Within HSE06, BaPaO3 (Pm-3m) is found to have a magnetization M of 0.2 μ_B/atom.
Li₂CoTi₃O₈ (R3̄m) was studied in r2SCAN, where its magnetization M equals 0.0 μ_B/atom.
SbVS4 (P-6m2) was studied in r2SCAN+rVV10, where its magnetization M equals 0.2 μ_B/atom.
Fe₂CoPt (Amm2) was studied in PBE, where its magnetization M equals 1.9 μ_B/atom.
Within r2SCAN, V2MnO3F3 (Pmn21) is found to have a magnetization M of 0.9 μ_B/atom.
WTi₂ReS₈ (P6̄m2) was studied in LDA, where its magnetization M equals 0.0 μ_B/atom.
When CrBr3 (R-3) is measured, the net moment is 0.75 μB/atom (by SQUID magnetometry, on single crystals). Within rev-vdW-DF2, rhombohedral CrBr₃ (under biaxial strain of -1.5% in the (0001) plane) is found to have a magnetization M of 0.8 μ_B/atom.
Within PBE, Suzuki-type Na₆MnCl₈ is found to have a magnetization M of 0.3 μ_B/atom.
BaSrRu₂O₆ (Imm2) ([001], [100] shear strain component = +4.5%) was studied in PBE, where its magnetization M equals 0.4 μ_B/atom.
CeS (Fm3̄m) (with the lattice vectors of LaS) was studied in LDA, where its magnetization M equals 0.2 μ_B/atom.
Sc₂Fe₃In₉ (Ama2) was studied in PBE, where its magnetization M equals 0.0 μ_B/atom.
CdMnO₂ (R3̄m) (+2.4% biaxial strain in (0001), no Poisson relaxation) was studied in PBEsol, where its magnetization M equals 1.2 μ_B/atom.
Mn₃S₂Se (I4̄m2) (magnetic ordering: ferromagnetic) was studied in LDA, where its magnetization M equals 2.4 μ_B/atom.
Within PBE0@PBE, MoOS (F-43m) (+5.4% shear strain between [001] and [110]) is found to have a magnetization M of 0.7 μ_B/atom.
SrScFeO4 (P212121) was studied in PBE+U, where its magnetization M equals 0.0 μ_B/atom.
CaCr3O7 (Pmmn) was studied in r2SCAN, where its magnetization M equals 0.5 μ_B/atom.